PBEsol run on BaH4Sr (P4/mmm), neutral antisite strontium on the barium sublattice (SrBa), 24-atom simulation cell finished: calculated largest eigenvalue gap in the neighborhood of the Fermi level = 0.533 eV, calculated electronic gap between occupied and empty levels = 0.533 eV
PBE run on LuO7ScSi2 (C2) finished: calculated largest eigenvalue gap in the neighborhood of the Fermi level = 4.757 eV, calculated electronic gap between occupied and empty levels = 4.757 eV
rSCAN run on Ge3Si4 (P1) finished: calculated largest eigenvalue gap in the neighborhood of the Fermi level = 0.726 eV, calculated electronic gap between occupied and empty levels = 0.726 eV
PBEsol run on monoclinic AlNbO4 (C2/m), neutral O vacancy (site 1 of 4), 36-atom cell finished: calculated largest eigenvalue gap in the neighborhood of the Fermi level = 2.426 eV, calculated electronic gap between occupied and empty levels = 1.192 eV
HSE06@PBE run on SnSiO4 (C2221), N substituting for O (site 1 of 2), 1 in 16 (remark: doubtful) finished: calculated largest eigenvalue gap in the neighborhood of the Fermi level = 3.121 eV
HSE06 run on ScTaO4 (C2/c), neutral Ta vacancy, 24-atom cell finished: calculated largest eigenvalue gap in the neighborhood of the Fermi level = 2.259 eV, calculated electronic gap between occupied and empty levels = 0.375 eV, total magnetization of the cell = 5 μB, max. atomic spin moment ms = 1.054 μB
PBEsol run on fluorite O2Th finished: calculated largest eigenvalue gap in the neighborhood of the Fermi level = 4.405 eV, calculated electronic gap between occupied and empty levels = 4.405 eV; vs lab value: band gap 5.4 eV (fluorite (cubic), single crystal, spectroscopic ellipsometry)
HSE06@PBE run on Sn2GeSiO8 (C2), neutral O vacancy (next to 1 Ge), 24-atom cell finished: calculated largest eigenvalue gap in the neighborhood of the Fermi level = 2.306 eV, calculated electronic gap between occupied and empty levels = 2.306 eV
rSCAN run on beta-Si3N4 (P63/m), S substituting for N (site 2 of 2), 1 in 16 finished: calculated largest eigenvalue gap in the neighborhood of the Fermi level = 3.660 eV, calculated electronic gap between occupied and empty levels = 0.000 eV; vs lab value: undoped Si3N4 (c (cubic), Fd-3m): band gap 4.8 eV
HSE06@PBE run on C5GeSi4 (P3m1) finished: calculated largest eigenvalue gap in the neighborhood of the Fermi level = 2.496 eV, calculated electronic gap between occupied and empty levels = 2.496 eV
PBEsol run on Ga2AlP3 (Cm), neutral Ga vacancy, 30-atom cell (remark: doubtful: it relaxed to a cell whose proportions differ from the given one's by over 8%) finished: calculated largest eigenvalue gap in the neighborhood of the Fermi level = 1.331 eV, calculated electronic gap between occupied and empty levels = 0.000 eV
HSE06@PBE run on Al2O3 (R-3), Ge substituting for Al (site 2 of 3), 6.25% Ge finished: calculated largest eigenvalue gap in the neighborhood of the Fermi level = 3.853 eV, calculated electronic gap between occupied and empty levels = 1.222 eV, total magnetization of the cell = 0.997 μB, max. atomic spin moment ms = 0.285 μB; vs lab value: undoped Al2O3 (R-3c): band gap 8.8 eV